crystal	symmetry	system	functional	remark	result	lab value
MoMgBa2O6	Fm-3m	Cl substituting for O (Cl_O), substituted fraction x = 1/24	MS0	doubtful: the moment doesn't fit the electron count, so bands are partly filled on this k-mesh	computed max. energy gap near E_F 2.331 eV; computed energy gap between occupied and unoccupied states 0.000 eV	undoped MoMgBa2O6 (Fm-3m): band gap = 2.7 eV (powder, diffuse reflectance)
Ag2Co2Ru5Nb3	Pm	neutral Ag-on-Ru antisite defect (Ag_Ru) (next to 2 Co, 4 Nb and 6 Ru), 24-atom supercell, referenced to the pure elements	hybrid DFT (HSE06)	doubtful: it includes the strain energy of another functional's geometry	defect formation energy 1.62 eV	-
alpha-As2Te3	-	-	optB88-vdW	-	computed max. energy gap near E_F 0.402 eV; computed energy gap between occupied and unoccupied states 0.402 eV	band gap = 1.0 eV (monoclinic, 0 K)
Bi2BaO4	R-3m	free-standing 2D crystal, 3-layer stack	r2SCAN+D3(BJ)	-	electron effective mass m* 1.41 m₀	-
Ni3Pd2GeSi3	Amm2	neutral Si-on-Pd antisite defect (Si_Pd), 36-atom supercell, referenced to the pure elements	DFT-PBEsol	-	defect formation energy 1.77 eV	-
AlMg2NaS4	I-42m	-	DFT (LDA)	-	electron effective mass m* 0.26 m₀	-
GaInPSb	Cm	neutral missing Ga atom (v_Ga) (next to 3 P and 1 Sb), 36-atom supercell, referenced to the pure elements	DFT-PBEsol	-	defect formation energy 2.86 eV	-
ZnCu4Ni4	I4/mmm	-	DFT (r2SCAN)	-	cell length a 7.466 Å; lattice constant c 3.578 Å; crystallographic density D_x 9.230 g cm⁻³; average distance from each atom to its closest neighbor 2.452 Å; minimum nearest-neighbour distance 2.411 Å	-
CoAuF6	-	Ni substituting for Co (Ni_Co) in a sheet, substituted fraction x = 1/4	DFT (r2SCAN)	doubtful: two programs disagree under PBEsol	total spin moment per cell 13 μB	-
Mg2CuInS4	I-42m	(100) surface, 8.4 Å film	DFT (r2SCAN)	-	ionization potential 5.18 eV	-
TiHf3Se5Te3	P3m1	-	DFT (r2SCAN)	doubtful: it includes the strain energy of another functional's geometry	heat of formation -1.28 eV/atom	-
FeCuSr2O3S	P4/nmm	-	HSE03	-	highest spin magnetic moment among all atomic sites 4.020 μB	ordered moment = 3.42 μB (for Fe, 1.5 K, neutron powder diffraction)